First-principles data

HSE06 predicts that hexagonal-diamond Ge (space group No. 194) (at p = 3 GPa) has a theoretical lowest direct band-gap energy E_dir of 0.433 eV.
r²SCAN+rVV10 gives Pb2Sn2TeSSe2 (space group P4/mmm) (+1.5% biaxial strain in the (100) plane) a cell volume per atom of 29.2 Å3/atom.
LDA gives hexagonal Ta2VP3 (tantalum vanadium phosphide) (space group No. 174) a density of electronic states g(E) within roughly 0.2 eV on either side of the Fermi level of 0.490 states/eV per atom.
LAK predicts that K2PO3F (space group Pnma) has a theoretical band-gap energy of 5.14 eV.
PBEsol predicts that Bi3Sb2Te5 (space group R-3m) (at 4.5 GPa) has a density of electronic states g(E) within roughly 0.2 eV on either side of the Fermi level of 0.513 states/eV per atom.
PBE gives MgZnO2 (space group P3m1) a reciprocal of the direction-averaged inverse hole effective mass of 0.890 m_0.
CHGNet 0.3.0+D3(BJ) (machine-learned potential) predicts that tetragonal Hf2ZrTiO8 (hafnium zirconium titanium oxide) (space group No. 82) (biaxially strained by -1.2% in the (100) plane) has a cell volume per atom of 10.8 Å3/atom.
As measured, Mn3GaN (Pm-3m) has a volume of 11.85 Å³/atom (diffraction). PET-OMat-S (machine-learned potential) predicts that Mn3GaN (space group Pm-3m) has a cell volume per atom of 10.8 Å3/atom.
PBEsol predicts that orthorhombic SnGe2SiO8 (space group No. 44) (biaxially strained by +1.5% in the (100) plane) has a cell volume per atom of 10.0 Å3/atom.
optB86b-vdW gives monoclinic Mo3Ti4N7 (molybdenum titanium nitride) (space group No. 12) (remark: doubtful: it includes the strain energy of another functional's geometry) an E_form of -1.32 eV atom⁻¹.
PBEsol gives trigonal CrNiSe2 (chromium nickel selenide) (space group No. 164) a theoretical band-gap energy of 0.00 eV.
LDA gives trigonal MnI2 (manganese iodide) (space group No. 164) (at p = 4 GPa) (remark: not the ground state; without LO-TO splitting) a highest Γ-point phonon frequency of 209 cm^-1.
PBE gives trigonal InAl7N8 (indium aluminum nitride) (space group No. 156) a crystal density of 3.834 g/cm^3, a mean nearest-neighbour distance of 1.916 Å, a unit-cell edge length a of 3.177 Å, a c-axis lattice parameter of 20.60 Å and an average In-site bond length (4 nearest neighbors) of 2.108 Å.
PET-OMAD-S (machine-learned potential) gives tetragonal Pt5InP (platinum indium phosphide) (space group No. 123) an E_form of -0.46 eV atom⁻¹.
PBE+rVV10L gives a sheet of Mo2SSe3 (remark: doubtful) a valence band maximum below the vacuum level of 5.31 eV.
PET-OMAD-S (machine-learned potential) gives TaNb2N3 (space group Cm) (-1.5% biaxial strain in the (001) plane) a cell volume per atom of 10.4 Å3/atom.